| Formula | Space group | System | expt. | Theory | Remark | Result |
|---|---|---|---|---|---|---|
| InBP2 | P3m1 | - | - | MS2 | doubtful: the gap is so narrow that the bands may be crossed or inverted | calculated smallest direct gap 0.627 eV |
| trirutile Li2CrF6 | - | - | Li2CrF6 (P21/c): volume 10.38 Å³/atom (diffraction) | PBE+U | - | volume 10.9 Å³ per atom |
| Mo3S5Te | - | 2D sheet, +0.5% in-plane biaxial strain | - | DFT (PBE) | doubtful | electron affinity 3.79 eV |
| La2CoO4 | I4/mmm | - | - | DFT (PBEsol) | - | bulk modulus 167 GPa |
| VCr3B3C | Amm2 | - | - | PW91 | - | density of states within about 0.2 eV of the Fermi level 0.658 states/eV per atom |
| normal spinel manganese gallate | - | - | - | WC | not the ground state | net magnetic moment 0.71 μB per atom |
| KSc2AgS4 | P2/m | on the lattice of KSc2AgSe4 | - | DFT (PBEsol) | - | hole mass (harmonic mean over directions) 0.499 m_e |
| tetragonal lanthanum oxychloride | - | biaxially strained by +1.5% in the (100) plane | - | DFT (PBE) | without LO-TO splitting | highest zone-center phonon frequency 446 cm⁻¹ |
| SnSi2O6 | C2 | - | - | HSE06@PBE | - | calculated band gap 5.23 eV |
| W3MoS8 | Pmm2 | biaxially strained by +1.6% in the (010) plane | - | PBE+D3(BJ) | doubtful | mean electron effective mass 0.56 electron masses |
| GdPt3 | Pm-3m | - | volume 17.12 Å³/atom (diffraction) | PBEsol+U | - | volume 17.1 Å³ per atom |
| MgSb2TiS6 | R3 | - | - | DFT (PBEsol) | - | formation energy -0.80 eV per atom |